Computed values

compound	space group	system	functional	remark	result	experimental value
rhombohedral RbYTe2	R-3m, #166	-	PBE0@PBE	-	calculated band gap 2.68 eV	-
trigonal HfSiC2	P3m1, #156	-	r2SCAN	-	density 7.313 g/cm³; mean distance to the nearest neighbour 1.946 Å; lattice constant a 3.365 Å; lattice constant c 5.340 Å; mean distance from the Hf site to its 4 nearest neighbours 2.116 Å	-
tetragonal LiBePS4	I-4, #82	-	PET-OMat-S (machine-learned potential)	without LO-TO splitting	highest zone-center phonon frequency 555 cm⁻¹	-
HgZnS2	R3m	-	rev-vdW-DF2	-	calculated band gap 0.23 eV	-
tetragonal LaYS2	P4/mmm, #123	-	PBE	-	volume 23.4 Å³ per atom	-
NaInSe2	R-3m	-	rSCAN	-	calculated smallest direct gap 1.739 eV	-
ScCu2In	Fm-3m	on the lattice of TiCu2In	PBEsol	-	bulk modulus 154 GPa	-
cubic BAs	-	at 2.5 GPa	PBEsol	-	lattice constant a 4.741 Å; density 5.343 g/cm³; mean distance to the nearest neighbour 2.053 Å; shortest distance from As to its first shell of neighbours 2.053 Å; longest distance from As to its first shell of neighbours 2.053 Å; change in volume -1.711 %	BAs (F-43m) at ambient pressure: density 5.22 g/cm³; BAs (zincblende, F-43m) at ambient pressure: a = 4.776 Å (298 K)
hexagonal close-packed Tl	-	-	PET-OMat-S (machine-learned potential)	-	volume 31.5 Å³ per atom	volume 28.04 Å³/atom (5 K, diffraction)
zincblende CdS	F-43m, #216	+4.5% isotropic strain within the (001) plane	PET-OMAD-S (machine-learned potential)	-	energy relative to the unstrained cell 13.48 meV/atom; mean in-plane stress, positive in tension 1.958 GPa	-
rhombohedral AlBNAs	R3m, #160	under uniaxial strain of -2% in the [0001] direction	SCAN	-	energy relative to the unstrained cell 5.898 meV/atom; uniaxial stress, positive in tension -7.614 GPa	-
zincblende CdSe	F-43m, #216	+2.4% (111) biaxial strain, out-of-plane dimension fixed	LDA	-	calculated smallest direct gap 0.355 eV	unstrained CdSe (zincblende, F-43m): band gap 1.7 eV (300 K)